Calculated properties

With PET-MAD-S 1.6+D3(BJ) (machine-learned potential), we obtain for In5Ga3Se6S2 (space group P3m1) (+1.6% uniaxial strain along [0001]) a mean atomic volume of 27.1 Å^3/atom.

Calculations on rutile (TiO2) (-1% axial strain in the [001] direction) with MACE-MPA-0 (machine-learned potential) yield a mean atomic volume of 10.6 Å^3/atom. Experiment gives unstrained TiO2 (P42/mnm) a volume of 10.39 Å³/atom (diffraction).